| crystal | symmetry | method | r2SCAN high-frequency relative permittivity | observed |
|---|---|---|---|---|
| tetragonal Hg2 Ra9 Se9 | I4/mmm, tetragonal | DFT (r2SCAN) | 5.36 | - |
| Yb2AlTaO6 | P21/c | DFT (r2SCAN) | 9.69 | - |
| RuTeS | P213 | DFT (r2SCAN) | 15.83 | - |
| tetragonal Cs4 O5 Te1 | I4, tetragonal | DFT (r2SCAN) | 3.12 | - |
| beta-CaB4O7 | - | DFT (r2SCAN) | 3.02 | - |
| tetragonal In1 Se2 Tl1 | I-42d, tetragonal | DFT (r2SCAN) | 7.79 | - |
| rhombohedral Bi1 S3 Si1 | R-3, rhombohedral | DFT (r2SCAN) | 7.85 | - |
| monoclinic Al2 Ca1 Li2 Mg1 N4 | Pc, monoclinic | DFT (r2SCAN) | 4.57 | - |
| orthorhombic Ag1 Ba1 In1 Se3 | Cmcm, orthorhombic | DFT (r2SCAN) | 9.27 | - |
| cubic Te1 Zn1 | F-43m, cubic | DFT (r2SCAN) | 7.83 | electronic permittivity = 7.28 |
| monoclinic Mg4 N4 O1 Sr3 | P2/m, monoclinic | DFT (r2SCAN) | 5.13 | - |
| rhombohedral Co3 Cu2 Hf3 Sb3 Sc2 Sn2 | R3m, rhombohedral | DFT (r2SCAN) | 18.34 | - |
| tetragonal Al1 Ge1 Li1 Te4 | I-4, tetragonal | DFT (r2SCAN) | 8.08 | - |
| triclinic As1 In3 Se6 | P-1, triclinic | DFT (r2SCAN) | 8.67 | - |
| tetragonal ordered RbMg0.5Zn0.5F3 | P4/mmm, tetragonal | DFT (r2SCAN) | 2.26 | - |
| hexagonal Ag1 As1 Ba2 Li2 Te2 | P63mc, hexagonal | DFT (r2SCAN) | 7.84 | - |
| LiPtRhO4 | P4122 | DFT (r2SCAN) | 6.08 | - |
| TlZn8Te6Se3 | P1 | DFT (r2SCAN) | 8.57 | - |
| Cd2ZnPSCl | Cc | DFT (r2SCAN) | 5.51 | - |
| trigonal Cd1 P1 Pr1 Se1 | P3m1, trigonal | DFT (r2SCAN) | 9.17 | - |
| triclinic B4 H2 N4 O7 Si4 | P-1, triclinic | DFT (r2SCAN) | 2.51 | - |
| kyawthuite (BiSbO4) | - | DFT (r2SCAN) | 4.83 | - |
| orthorhombic Al2 Ca2 N4 Sr1 | Pnna, orthorhombic | DFT (r2SCAN) | 4.96 | - |
| olivine-type LiScSiO4 | - | DFT (r2SCAN) | 3.23 | - |